Calculated properties

Task: estimate the r²SCAN result for KTaO3 [Pm-3m].
Answer: average electron effective mass 0.42 mₑ
As measured, it has an electron mass of 0.8 m_e (perovskite, density-of-states, Seebeck coefficient).

Task: estimate the r²SCAN result for TiWN2 [R-3m].
Answer: calculated bandgap 0.00 eV

Q: What does GLLB-SC give for ordered Cd0.25Zn0.75Se [P-43m] ((001) in-plane biaxial strain of +1.6%)?
A: The calculated minimum direct band gap is 1.873 eV.
When Cd0.25Zn0.75Se (alloy, F-43m) is measured, the band gap is 2.46 eV (film, 15 K, photoluminescence).

Task: estimate the LDA result for GaB2As2Sb [P3m1].
Answer: D_calc 5.691 g/cm³, average nearest-neighbor distance 2.184 Å, lattice constant a 3.667 Å, unit-cell parameter c 9.092 Å and average of the 4 shortest interatomic distances from the B site 2.211 Å

Q: What does LDA give for AlPO4 [I-4] ((001) in-plane biaxial strain of -1.5%)?
A: The energy relative to the unstrained structure is 0.565 meV per atom and the mean biaxial stress (tension positive) is -0.421 GPa.

Q: What does MACE-MPA-0 (machine-learned potential) give for In3PAsSb [Cm]?
A: The bulk modulus B0 is 50 GPa.

Task: estimate the GGA-PBEsol result for TaMoCo4 [P-6m2].
Answer: D_calc 11.96 g/cm³, average nearest-neighbor distance 2.436 Å, lattice constant a 4.652 Å, unit-cell parameter c 7.596 Å and average of the 16 shortest interatomic distances from the Mo site 2.751 Å

Q: What does GGA-PBE give for YGaSc2Al2N6 [C2] (external pressure of 2 GPa)?
A: The longest Y–neighbour distance in the first coordination sphere is 2.356 Å and the relative volume variation is -1.242 %.